When GeSi₂O₆ (space group #19) is calculated with DFT (r2SCAN), the E_f is -2.59 eV atom⁻¹.
When Fe3Pt (space group Immm) is calculated with DFT (r2SCAN), the volume is 12.9 A^3/atom. Measurements on Fe3Pt (Pm-3m) find a volume of 12.97 Å³/atom (diffraction).
When beta-brass (CuZn) (space group #221) is calculated with r2SCAN+rVV10, the D_calc is 8.72 g cm⁻³, the E_hull (compound itself excluded from the hull) is 2 meV atom⁻¹, the cohesive energy (E_coh) is 3.02 eV atom⁻¹ and the DOS(EF) is 0.23 per eV per atom. In the lab, it shows a density of 8.32 g/cm³ (zhanghengite, calculated from X-ray cell).
When monoclinic arsenic telluride is calculated with r2SCAN+rVV10, the G-modulus is 18 GPa and the Young modulus is 45 GPa.
We ran r2SCAN+rVV10 on the (001) GeTe₄ surface (space group #122) (remark: perhaps lowered by a distortion) and found that its specific surface energy is 0.34 J/m^2.
We ran r2SCAN+U on Mg4NiO5 (space group R-3m) (temperature: 300) (remark: without scattering by spins) and found that its average lattice thermal conductivity of the isotopically pure crystal at 300 K (BTE, r2SCAN+U) is 21.56 W/mK.
We ran HSE06+D3 on TcP (space group #216) and found that its volume is 16.8 A^3/atom.
We ran DFT (r2SCAN) on Na7Sr8Mg9 (space group R-3m) and found that its G-modulus is 10 GPa and its Young modulus is 25 GPa.
When NaBaAg (space group #63) is calculated with DFT (r2SCAN), the E_f is -0.17 eV atom⁻¹.
When TiSi₂O₆ (space group #5) is calculated with hybrid DFT (HSE06), the theoretical lowest direct bandgap is 6.18 eV.
When BPO₃ (space group #146) is calculated with GW (G0W0@r2SCAN), the theoretical energy band gap is 7.18 eV.
When Sc₂BC₂ (space group #139) (spin-orbit: if heavy) is calculated with linear response in r2SCAN, the r2SCAN electron-phonon coupling constant λ including any spin-orbit correction is 0.30.
We ran HSE06, with r2SCAN's spin-orbit correction on InCl₂F (space group #71) (wavelength: 193, thickness: 2000, diameter: 80, bias: 5, gap: HSE06, bands: semilocal) and found that its theoretical photodiode band gap is 4.76 eV.
We ran Boltzmann equation in PET-MAD, on a structure that the potential relaxed and DFT didn't on ReOs₂GaGe₄ (space group #34) (temperature: 300) and found that its MLIP-BTE ⟨κ_lat⟩ at 300 K is 1.53 W/mK, its maximum directional lattice thermal conductivity κ_lat at T = 300 K (BTE with MLIP force constants) is 1.78 W/mK, its lowest principal lattice thermal conductivity (LTC) at 300 K from a phonon BTE calculation with a machine learning potential (MLP) is 1.24 W/mK, its lattice thermal conductivity anisotropy ratio κ_max/κ_min at 300 K (BTE, machine-learned potential) is 1.44, its orientation-averaged phonon thermal conductivity at 300 K excluding phonon-isotope scattering (BTE with MLIP force constants) is 1.54 W/mK and its MLIP-predicted mean relative line width of the phonon modes at 300 K from the Peierls-Boltzmann equation is 2.53 %.
We ran r2SCAN+U on Bi₂NiMnO₆ (bismuth nickel manganese oxide) (space group #15) and found that its volume is 11.7 A^3/atom.
When Li2Ge2O5 (space group Imm2) (temperature: 300) is calculated with Boltzmann equation in r2SCAN, the r2SCAN BTE lattice thermal conductivity at 300 K, averaged over x, y and z is 26.87 W/mK, the lattice thermal conductivity along the least conductive direction at 300 K (r2SCAN) is 8.33 W/mK, the maximum-to-minimum directional phonon thermal conductivity ratio at 300 K from the r²SCAN functional is 7.2, the r2SCAN average phonon linewidth-to-frequency ratio at 300 K is 1.0 % and the wave-like tunneling fraction of the lattice thermal conductivity at 300 K from the Boltzmann transport equation with r2SCAN is 0.87 %.
We ran r2SCAN+rVV10 on ZnB₄N₄ (space group #164) and found that its width of the transparency window above the lowest plasmon is 0.51 eV, its hyperbolic bandwidth is 1.26 eV, its C* is 15, its CIELAB lightness is 47, its CIELAB a* is -8 and its colour coordinate b* is -12.
When Cd2SeS (space group P-4m2) (temperature: 300) is calculated with DFT (r2SCAN), the c-axis lattice thermal conductivity at 300 K from the Boltzmann transport equation with r2SCAN is 8.84 W/mK.
We ran r2SCAN+U on BaMoO₄ (barium molybdate) (space group #62) and found that its net magnetic moment μ is 0.00 μB/atom.
When CrGeS₃ (space group #148) is calculated with r2SCAN+rVV10, the volume is 19.4 A^3/atom.
We ran r2SCAN+U on RhVO₄ (rhodium vanadate) (space group #78) and found that its G-modulus is 54 GPa and its Young modulus is 145 GPa.
When the (110) ScAsS surface (space group #129) is calculated with DFT (r2SCAN), the specific surface energy is 0.63 J/m^2.
We ran DFT (r2SCAN) on Mn3Sn (space group Cmcm) (remark: the magnetic order is undecided) and found that its max. atomic moment is 3.85 μ_B, its magnetization is 0.00 T, its magnitude of the spin polarization at the Fermi level is 0.00 % and its ferromagnetic stabilization energy relative to the lowest competing magnetic order is -30.7 meV per magnetic atom. Measurements on Mn3Sn (P63/mmc) find an ordered moment of 2.54 μB (single crystal, for Mn, single-crystal neutron diffraction at 300 K).
We ran hybrid DFT (HSE06) on MgGe₃O₆ (space group #149) and found that its theoretical lowest direct bandgap is 4.12 eV.